trigonal ordered Ta₀.₅Nb₀.₅Co₂ (space group #164) was studied in r²SCAN, where its total magnetic moment per atom equals 1.19 μB/atom.
Within PBEsol, YCo5 (space group P6/mmm) (+1.5% uniaxial strain along [11-20], other dimensions held) is found to have a total magnetic moment per atom of 1.19 μB/atom. In experiments on unstrained YCo5 (P6/mmm), the saturation moment per atom is 1.35 μB.
Within r²SCAN, monoclinic CoCu₁₁ (space group #12) (+1.5% biaxial strain in the (010) plane) is found to have a total magnetic moment per atom of 0.16 μB/atom.
tetragonal MnGaGe (space group #129) (+1% biaxial strain in the (001) plane) was studied in r²SCAN, where its total magnetic moment per atom equals 0.86 μB/atom. In experiments on unstrained MnGaGe (P4/nmm), the saturation moment per atom is 0.5533 μB (4.2 K, saturation magnetization).
tetragonal Bi₂MnAlO₆ (space group #123) was studied in WC, where its total magnetic moment per atom equals 0.36 μB/atom.
Within r²SCAN, monoclinic AgMnI₄ (space group #5) (remark: not the ground state) is found to have a total magnetic moment per atom of 0.00 μB/atom.
Within r2SCAN+rVV10, trigonal V₄ZrS₁₀ (space group #164) is found to have a total magnetic moment per atom of 0.27 μB/atom.
CuCoVO4 (space group Cmcm) was studied in r²SCAN, where its total magnetic moment per atom equals 0.00 μB/atom.
Within GAM, monoclinic LaY₂Co₄Ga₂ (space group #12) (+2.25% uniaxial strain along [001], other dimensions held) is found to have a total magnetic moment per atom of 0.48 μB/atom.
Within PBEsol, Cr5Fe3 (space group Cmmm) is found to have a total magnetic moment per atom of 0.68 μB/atom.
cubic CoV (space group #221) was studied in LDA, where its total magnetic moment per atom equals 0.81 μB/atom.
Within r²SCAN, tetragonal Fe₅Co₂Sn (space group #139) is found to have a total magnetic moment per atom of 2.21 μB/atom.
Within PBEsol+U, trigonal HgMn₃Se₃Te (space group #156) (spins ferromagnetic) is found to have a total magnetic moment per atom of 1.88 μB/atom.
Within LDA, trigonal Er₂CCl₂ (space group #164) is found to have a total magnetic moment per atom of 1.20 μB/atom.
cubic NbRuCoGa (space group #216) was studied in MS-PBEl, where its total magnetic moment per atom equals 0.25 μB/atom.
tetragonal AmOCl (space group #129) (+2.25% uniaxial strain along [110], other dimensions held) was studied in mBEEF, where its total magnetic moment per atom equals 2.00 μB/atom.
BaEuAg2Cu2Ge4 (space group C222) (+1% uniaxial strain along [001]) was studied in HSE06, where its total magnetic moment per atom equals 0.70 μB/atom.
tetragonal Pb₂RuTaO₆ (space group #123) was studied in r2SCAN+SOC, where its total magnetic moment per atom equals 0.10 μB/atom.
Within MS-PBEl, tetragonal NbCo₄Ti₅ (space group #123) is found to have a total magnetic moment per atom of 0.33 μB/atom.
Ta2CrPd9 (space group P4/mmm) was studied in r²SCAN, where its total magnetic moment per atom equals 0.36 μB/atom.
cubic Fe₇Ni (space group #225) was studied in OFR2 (remark: not the ground state), where its total magnetic moment per atom equals 2.38 μB/atom.
tetragonal ordered Hf₀.₅Zr₀.₅CoPtZn (space group #115) (on the lattice of HfZrCo2Ni2Zn2) was studied in TM, where its total magnetic moment per atom equals 0.25 μB/atom.
Within AM05+SOC, trigonal Fe₃Co₄Sn₂ (space group #164) is found to have a total magnetic moment per atom of 1.47 μB/atom.
Within HSE06, trigonal Fe₃Co₄Mn₃ (space group #156) (on the lattice of Fe3Co4Pd3) is found to have a total magnetic moment per atom of 2.88 μB/atom.
orthorhombic Mo₁₀Fe₄Al (space group #38) was studied in PBE, where its total magnetic moment per atom equals 0.21 μB/atom.
cubic CuZrF₆ was studied in HSE06+D3(BJ), where its total magnetic moment per atom equals 0.12 μB/atom.
orthorhombic Mo₅Co (space group #65) was studied in PBEsol, where its total magnetic moment per atom equals 0.30 μB/atom.
tetragonal Fe₄NiAl₅ (space group #123) was studied in PBEsol, where its total magnetic moment per atom equals 0.22 μB/atom.
hexagonal FeNiAs (space group #189) was studied in PBEsol (remark: not the ground state), where its total magnetic moment per atom equals 0.45 μB/atom.
trigonal ordered W₀.₅Mo₀.₅Co₄Al (space group #156) was studied in r²SCAN, where its total magnetic moment per atom equals 1.16 μB/atom.
Within r²SCAN, rhombohedral MoCo₃ (space group #166) (on the lattice of TaCo3) is found to have a total magnetic moment per atom of 0.42 μB/atom.
Within WC, tetragonal VAu₆Cu (space group #123) is found to have a total magnetic moment per atom of 0.00 μB/atom.